Calculated properties

MACE-MPA-0 (machine-learned potential) predicts that ZrTiFe₇ in Cm, no. 8 (remark: without LO-TO splitting) has a highest optical phonon frequency at Γ of 311 cm-1.
DFT (r2SCAN) predicts that Ru₃Ni in Pmm2, no. 25 (under biaxial strain of -1.5% in the (001) plane) has a largest Ni–ligand distance in the first coordination shell of 2.680 Å and an ε⊥ (normal to the (001) plane) of 1.274 %.
rVV10 predicts that C₁₈H₁₂F₄ in P1̄, no. 2 (+2% axial strain along [010] at fixed cross-section) (remark: doubtful) has a CBM effective mass of 1.66 m0.
PET-OMat-S (machine-learned potential) gives TaNbB4 in Immm an energy difference ΔE with respect to the P6/mmm ordered configuration of 0.821 meV per atom.
rVV10 predicts that TiWS2Se2 in P-3m1 has a K0 of 48 GPa.
DFT (PBEsol) predicts that V₃PtB₄ in Pmmm, no. 47 has an average volume per atom of 9.3 Å³ per atom.
SCAN+rVV10 predicts that InAlO₃ in R3c, no. 161 ((0001) in-plane biaxial strain of -1.5%, no out-of-plane cell relaxation) has a CBM effective mass of 0.33 m0.
DFT (r2SCAN) gives ZrNb₃Mo₃Al in R3, no. 146 (remark: doubtful: the average over energy may be far from the value at the Fermi level itself, and can even change the other way) a density of states within about 0.2 eV of the Fermi energy of 0.591 states/eV per atom.
DFT (PBEsol) gives TiCu₂Al in P4/mmm, no. 123 (remark: doubtful) an elastic stiffness constant C12 of 105.9 GPa.
hybrid DFT (HSE06) gives AgGa₃As₂Te₂ in P4̄m2, no. 115 a computed band-gap energy of 0.73 eV.
rSCAN gives zinc-blende niobium nitride (under 1.5 GPa pressure) (remark: doubtful: it includes the strain energy of another functional's geometry) an enthalpy relative to the P63/mmc phase of 268.8 meV per atom.
PET-MAD-S 1.6 (machine-learned potential) predicts that Sn3Ge5Te8 in Cm has a polycrystalline shear modulus in the Voigt-Reuss-Hill approximation of 19.38 GPa, a Hill-averaged Young's modulus of 47.05 GPa, a Poisson's ratio (Voigt–Reuss–Hill average) of 0.214, a polycrystalline longitudinal elastic wave velocity vl of 2.967 km/s, a shear sound speed (polycrystalline) of 1.790 km/s and a Debye temperature (elastic) of 189.9 K.
DFT (r2SCAN) predicts that 8H-zinc sulfide (initial symmetry P63mc) has a formation energy from the elements of -0.98 eV/atom. In the lab, ZnS (F-43m) shows a formation enthalpy of -206.1 kJ/mol.
DFT (PBEsol) gives Cd₂Zn₂Hg₂S₃Se₃ in P1, no. 1 (P1-type order, 56% pairs of dissimilar atoms) an energy difference ΔE with respect to the Cm ordered configuration of -0.180 meV per atom.
DFT (PBEsol) predicts that Ba4As2S in Fd-3m (on the lattice of Ba4P2S) has a K0 of 34 GPa.
hybrid DFT (HSE06) predicts that Hf₃NbSe₇Te in P3m1, no. 156 (remark: doubtful: it includes the strain energy of another functional's geometry) has a formation energy from the elements of -1.31 eV/atom.